DFT results

formula  symmetry  system  lab value  method  remark  result
NaYbF3  Pm-3m  -  -  HLE17  4f levels left out  median optical transition energy 16.22 eV
alpha-AgAlO2  -  -  -  DSH  -  calculated lowest direct band-gap energy E_dir 5.023 eV
LaY2RhPd2Al3  Amm2  -  -  r²SCAN  -  electronic DOS in a window of about ±0.2 eV centered on the Fermi energy 0.647 states/eV per atom
AgIn8Bi2  C2/m  -  -  vdW-DF-cx  doubtful: it includes the strain energy of another functional's geometry  ΔHf 0.0 eV per atom
Cu2CdSnS3Se  Cc  -  -  r²SCAN  -  electronic DOS in a window of about ±0.4 eV centered on the Fermi energy 0.307 states/eV per atom
rhombohedral LaNiO3  -  +3% biaxial strain in the (0001) plane  unstrained LaNiO3 (R-3c): volume 11.30 Å³/atom (diffraction)  GGA-PBEsol  -  average volume per atom 11 Å³ per atom
1T'-TaTe2  C2/m  at 1.5 GPa  TaTe2 (C2/m) at ambient pressure: volume 26.32 Å³/atom (diffraction)  r2SCAN+D3(BJ)  -  average volume per atom 26 Å³ per atom
TiZnMg2  P4/mmm  -  -  r²SCAN  -  lowest optical phonon frequency at Γ (imaginary shown as negative) 149.2 cm⁻¹
ordered Al0.5Ga0.5  R-3m  -  -  r²SCAN  -  mass density 4.851 g/cm³; average nearest-neighbor distance 2.860 angstrom; unit-cell parameter a 2.860 angstrom; unit-cell parameter c 14.02 angstrom; shortest interatomic distance involving Ga 2.860 angstrom
Heusler-type Mn3Si  -  +1% biaxial strain in the (001) plane, other dimensions held  unstrained Mn3Si (DO3, Fm-3m): ordered moment 1.72 μB (for Mn, B site)  LDA  -  electronic DOS in a window of about ±0.2 eV centered on the Fermi energy 1.214 states/eV per atom; ⟨vF⟩ 1.667 10⁵ m/s; spin polarisation near the Fermi level 56.04 %; maximum local spin moment 1.881 Bohr magnetons
Ni3Co  P63/mmc  +1.2% biaxial strain in the (0001) plane  unstrained Ni3Co (alloy, Fm-3m): saturation moment per atom 0.9625 μB (magnetic induction)  r²SCAN  -  net spin moment 1.1 μB per atom
BaZnGa2Al  I-4m2  -  -  GGA-PBEsol  -  ΔHf -0.4 eV per atom
Co2Pt4AuNi  P4mm  -  -  HSE  -  calculated Eg 0.0 eV
tetragonal CaTiO3  I4/mcm  +2.25% shear strain between [100] and [001]  unstrained CaTiO3 (orthorhombic perovskite, Pnma): smallest direct gap 3.5 eV (Gamma-Gamma, approximate)  HSE  -  calculated lowest direct band-gap energy E_dir 3.825 eV; E_strained − E_unstrained 2.060 meV per atom; tangential stress 2.761 GPa
C28H32ZnO9  C2  -  -  rVV10  doubtful: the cell isn't fully relaxed  calculated Eg 2.7 eV
SrAuGe2  Cmcm  -1% biaxial strain in the (001) plane  -  BEEF-vdW  -  electronic DOS in a window of about ±0.2 eV centered on the Fermi energy 0.392 states/eV per atom
Rb3CrS4  I-43m  -  -  N12  -  ΔHf -0.8 eV per atom
Li2ZnGeS2Se2  Fmm2  -  -  SevenNet-l3i5 (machine-learned potential)  -  lowest optical phonon frequency at Γ (imaginary shown as negative) 72.22 cm⁻¹
Heusler NbCo2Al  Fm-3m  -1.5% uniaxial strain along [001]  -  vdW-DF-cx  -  calculated Eg 0.0 eV
Zr2PtCo3Si4  P-4m2  -  -  vdW-DF2  -  average volume per atom 15 Å³ per atom
HfNi6Ge6  P6/mmm  +1.5% biaxial strain in the (0001) plane  -  r²SCAN  -  calculated Eg 0.0 eV
CaFeF5  Immm  -  CaFeF5 (P21/c): volume 14.11 Å³/atom (diffraction)  r²SCAN  -  average volume per atom 15 Å³ per atom
CaBi2TiO6  R3  at 8 GPa  -  HSE  -  ΔV/V -8.131 %
CsCl-type YSb  -  -  -  r²SCAN  doubtful  ⟨vF⟩ 3.542 10⁵ m/s
SrCaPt6In4  P6/mmm  -  -  HSE  -  average volume per atom 21 Å³ per atom
NbW2MoS8  P3m1  -1.2% uniaxial strain along [1-100]  -  r2SCAN+rVV10  -  average volume per atom 18 Å³ per atom
Ag12In3Sn  P4/mmm  -  -  vdW-DF2  -  electronic DOS in a window of about ±0.4 eV centered on the Fermi energy 0.298 states/eV per atom
Au2InSb  P21/m  P21/m order with 60% unlike pairs  -  PET-OMat-S (machine-learned potential)  -  average volume per atom 23 Å³ per atom
Na2AgAuSe2  P-6m2  -  -  MS0  -  average volume per atom 23 Å³ per atom
Cr3WTi2C6  C2/m  -4.5% uniaxial strain along [010]  -  AM05  -  electronic DOS in a window of about ±0.4 eV centered on the Fermi energy 0.648 states/eV per atom; spin polarisation near the Fermi level 29.44 %; maximum local spin moment 1.044 Bohr magnetons
Mg2LaTaO6  R-3  at 10 GPa  -  DD-RSH-CAM  -  calculated lowest direct band-gap energy E_dir 7.212 eV; median optical transition energy 12.09 eV
Ne  Fm-3m  -  Ne (Fm-3m): band gap 21.58 eV (at an unstated temperature, by optical transmission, on a film)  MS2  -  calculated Eg 12.5 eV